In experiments on unstrained Ta2O5 (phase not stated), the density is 8.2 g/cm³ (given as specific gravity). When ditantalum pentoxide in Pmmn, no. 59 (under uniaxial strain of +0.5% in the [100] direction) is calculated with PBEsol, the unit-cell parameter a is 3.864 Å, the lattice parameter b is 12.98 Å, the cell length c is 3.865 Å, the ρ_calc is 7.568 g/cm^3, the mean nearest-neighbour (NN) spacing is 1.934 Å and the d_min(Ta–first shell) is 1.903 Å. When CdSn3O4 in I4mm, no. 107 (8 GPa) is calculated with HSE06+D3, the unit-cell parameter a is 5.240 Å, the cell length c is 8.587 Å, the ρ_calc is 7.501 g/cm^3, the mean nearest-neighbour (NN) spacing is 2.148 Å, the d_min(Cd–first shell) is 2.251 Å and the longest Cd–X distance (X = first-shell neighbor) is 2.251 Å. When AgZnNbO4 in I-4, no. 82 (biaxial ε_∥ = +1.5%, (001) plane) is calculated with HSE06, the unit-cell parameter a is 5.303 Å, the cell length c is 8.504 Å, the ρ_calc is 4.585 g/cm^3, the mean nearest-neighbour (NN) spacing is 1.941 Å, the d_min(Ag–first shell) is 2.415 Å and the longest Ag–X distance (X = first-shell neighbor) is 2.415 Å. When NbMo3CN3 in P3m1, no. 156 (biaxial ε_∥ = +2.4%, (0001) plane) is calculated with r²SCAN, the unit-cell parameter a is 2.964 Å, the cell length c is 11.30 Å, the ρ_calc is 8.400 g/cm^3, the mean nearest-neighbour (NN) spacing is 2.187 Å, the d_min(Nb–first shell) is 2.254 Å and the longest Nb–X distance (X = first-shell neighbor) is 2.263 Å. We ran PBEsol on Hf2Pt2Co2ZnGa in P-4m2, no. 115 (4.5 GPa) and found that its unit-cell parameter a is 4.381 Å, its cell length c is 6.053 Å, its ρ_calc is 14.29 g/cm^3, its mean nearest-neighbour (NN) spacing is 2.660 Å, its d_min(Hf–first shell) is 2.659 Å and its longest Hf–X distance (X = first-shell neighbor) is 2.666 Å. In experiments on NiSb2O6 (P-31m) at ambient pressure, a = 5.076, c = 4.533 Å (powder XRD). When PbSb2O6-type nickel(II) antimonate (1.5 GPa) is calculated with r²SCAN, the unit-cell parameter a is 5.161 Å, the cell length c is 4.393 Å, the ρ_calc is 6.525 g/cm^3, the mean nearest-neighbour (NN) spacing is 2.004 Å, the d_min(Ni–first shell) is 2.126 Å and the longest Ni–X distance (X = first-shell neighbor) is 2.126 Å. We ran r²SCAN on Ca3SeO6 in R-3, no. 148 and found that its unit-cell parameter a is 5.658 Å, its cell length c is 13.27 Å, its ρ_calc is 3.999 g/cm^3 and its mean nearest-neighbour (NN) spacing is 1.962 Å. We ran r²SCAN on LaCe2Sn3Bi6 in C2/m, no. 12 (under uniaxial strain of +1% in the [010] direction) and found that its unit-cell parameter a is 11.68 Å, its lattice parameter b is 7.166 Å, its cell length c is 8.430 Å, its ρ_calc is 9.576 g/cm^3, its mean nearest-neighbour (NN) spacing is 3.364 Å and its d_min(La–first shell) is 3.426 Å.